Computed values

| formula | symmetry | case | functional | calculated band gap [eV] | measured |
|---|---|---|---|---|---|
| KLuTe2 | R-3m | - | r2SCAN+rVV10 | 1.6 | - |
| H2InK | Cmcm | - | HSE06 hybrid DFT | 1.6 | - |
| V2Se | P4/nmm | - | HSE12+SOC | 0.0 | - |
| KAuS | Cmcm | - | DD-RSH-CAM | 3.8 | - |
| Ca4SSe5Sn2 | C2 | - | HSE06 hybrid DFT | 1.7 | - |
| BaGa4O8Sr | P-31m | - | RS-DDH | 5.8 | - |
| AgTlS | Pnma | - | r2SCANh | 1.1 | - |
| Co2GeMn | Fm-3m | +1.6% uniaxial strain along [111] | HSE06 hybrid DFT | 0.0 | unstrained Co2GeMn (L21 Heusler, Fm-3m): band gap 0 eV (metallic, no gap) |
| GaBAs2 | R3m | at 2.5 GPa | M08-SO | 2.8 | - |
| CoCu2IrNi4 | I4/mmm | - | PBEsol+DMFT | 0.0 | - |
| MoNb2TaTi2 | Cmmm | - | HSE06 hybrid DFT | 0.0 | - |
| Cd2InLiS4 | I-42m | - | HSE06 hybrid DFT | 2.7 | - |